{"formula": "InMg2Pd2", "sg": "Fdd2", "xc": "r2SCAN meta-GGA", "reflectance (450 nm) [%]": 63, "reflectance (550 nm) [%]": 69, "reflectance (633 nm) [%]": 71, "reflectance (650 nm) [%]": 71}
{"formula": "FeGaCm3S7", "sg": "P63", "xc": "r2SCAN meta-GGA", "electrons per atom (filled shells, Cm 5f)": 7.1, "band centre from the valence band top (filled shells, Cm 5f) [eV]": -3.37, "electrons per atom (filled shells, S 3p)": 4.7, "band centre from the valence band top (filled shells, S 3p) [eV]": -3.23}
{"formula": "BaRh2Sn2", "sg": "P2_1/c", "xc": "r2SCAN meta-GGA", "formation energy [eV per atom]": -0.7}
{"formula": "LaSc3Zn2", "sg": "P4/mmm", "xc": "r2SCAN meta-GGA", "electrons per atom (filled shells, La 5d)": 2.8, "band centre from the Fermi level (filled shells, La 5d) [eV]": -1.01, "electrons per atom (filled shells, La 4f)": 0.1, "band centre from the Fermi level (filled shells, La 4f) [eV]": -0.56, "electrons per atom (filled shells, Sc 3d)": 2.0, "band centre from the Fermi level (filled shells, Sc 3d) [eV]": -1.24}
{"formula": "Fe7Si", "sg": "I4/mmm", "xc": "r2SCAN meta-GGA", "bulk modulus [GPa]": 173}
{"formula": "Be2La2O5", "sg": "C2/c", "xc": "HSE06 hybrid DFT", "calculated least direct gap [eV]": 5.70, "calculated band gap with spin-orbit coupling [eV]": 5.68}
{"formula": "F7Sr2Ti", "sg": "P2_1/c", "xc": "r²SCAN+U", "nearest neighbours (Ti–F) [Å]": 1.99, "nearest neighbours (Sr–F) [Å]": 2.44}
{"formula": "O6Se2SrTl2", "sg": "C2/m", "xc": "r²SCAN+rVV10", "nearest neighbours (Se–O) [Å]": 1.69, "nearest neighbours (Sr–O) [Å]": 2.49, "nearest neighbours (Tl–O) [Å]": 2.62}
{"formula": "Fe5O24P6W", "sg": "P1", "xc": "r²SCAN+U shifted to the HSE06 gap", "calculated onset above band gap [eV]": 0.02, "onset of direct absorption at 10 per μm [eV]": 3.61, "direct absorption at 589 nm [per μm]": 0.83, "efficiency of an ideal solar cell 0.5 μm thick by direct absorption [%]": 14.7}
{"formula": "InIr3Sc4", "sg": "P4/mmm", "xc": "r2SCAN meta-GGA", "reflectance (450 nm) [%]": 34, "reflectance (550 nm) [%]": 37, "reflectance (633 nm) [%]": 51, "reflectance (650 nm) [%]": 53}
{"formula": "H3N", "sg": "P2_13", "xc": "r²SCAN+rVV10 shifted to the HSE06 gap", "refractive index at long wavelengths": 1.50, "electronic permittivity": 2.24, "refractive index at 589 nm": 1.51, "Abbe number": 62, "onset of direct absorption at 1 per μm [eV]": 6.61, "calculated onset above band gap [eV]": 0.36, "measured": "H3N (P213): refractive index = 1.438 (film, at 670 nm, 95 K, two-angle laser interferometry)"}
{"formula": "Ru3Tc", "sg": "P6_3/mmc", "xc": "r2SCAN meta-GGA", "quadrupole coupling size (Ru) [MHz]": 25.0, "highest NQR line (Ru) [MHz]": 7.46}
{"formula": "CuPdSn", "sg": "I4mm", "xc": "r2SCAN meta-GGA", "mean Bader charge (Pd) [e]": -0.54, "mean Bader charge (Cu) [e]": 0.06, "mean Bader charge (Sn) [e]": 0.49}
{"formula": "BaGePbS4", "sg": "P2_1/m", "xc": "HSE06 hybrid DFT", "calculated band gap [eV]": 3.2}
{"formula": "FeNiO8Pa2", "sg": "I-4", "xc": "HSE06 hybrid DFT", "calculated band gap [eV]": 2.5}
{"formula": "Pt2YZn2", "sg": "P2_1/m", "xc": "r2SCAN meta-GGA", "mean Bader charge (Y) [e]": 1.83, "mean Bader charge (Pt) [e]": -1.26, "mean Bader charge (Zn) [e]": 0.34}